Computed values

monoclinic ordered MoAs0.75P0.25 in Pm; DFT-r2SCAN; length of lattice vector a 5.955 Å; cell parameter along the b axis 3.348 Å; c-axis lattice parameter 6.354 Å
In3Ga3N2As4 in Cm, O substituting for N, 1 in 6; DFT-r2SCAN; length of lattice vector a 6.763 Å; cell parameter along the b axis 11.75 Å; c-axis lattice parameter 6.706 Å; average distance from the impurity site to its closest neighbour 1.984 Å; volume change per atom 0.748 %
tetragonal ordered Sr0.5Ca0.5Si2 in I-4m2; DFT-r2SCAN; length of lattice vector a 4.357 Å; c-axis lattice parameter 13.66 Å; calculated density 3.073 g cm⁻³; nearest-neighbor distance averaged over all atoms 2.586 Å; closest atom–atom distance 2.279 Å [measured: Sr0.5Ca0.5Si2 (P-3m1): density = 2.93 g/cm³ (directly measured density)]
tetragonal FeNbGe2 in P4/nmm; DFT-r2SCAN; length of lattice vector a 3.641 Å; c-axis lattice parameter 9.234 Å
rhombohedral NiPtF6 in R-3; DFT-PBEsol; length of lattice vector a 4.917 Å; c-axis lattice parameter 13.58 Å [measured: a = 4.93, c = 13.68 Å (diffraction)]
Cu3Au-type TiPt3, rhenium substituting for platinum, 1 out of 24; DFT-r2SCAN; length of lattice vector a 3.918 Å; mean distance between the dopant and its 12 nearest neighbours 2.741 Å; volume change per atom -0.254 %
monoclinic Cd2Zn3SSe4 in C2, lithium substituting for zinc (next to 1 S and 3 Se), 1 out of 9; DFT-r2SCAN; length of lattice vector a 12.92 Å; cell parameter along the b axis 5.777 Å; c-axis lattice parameter 9.120 Å; mean distance between the dopant and its 4 nearest neighbours 2.481 Å; volume change per atom -0.009 %
L12 MnPt3 in Pm-3m, Pd substituting for Pt, 1 in 24; DFT-PBEsol; length of lattice vector a 3.871 Å; mean distance between the dopant and its 12 nearest neighbours 2.736 Å; volume change per atom -0.108 %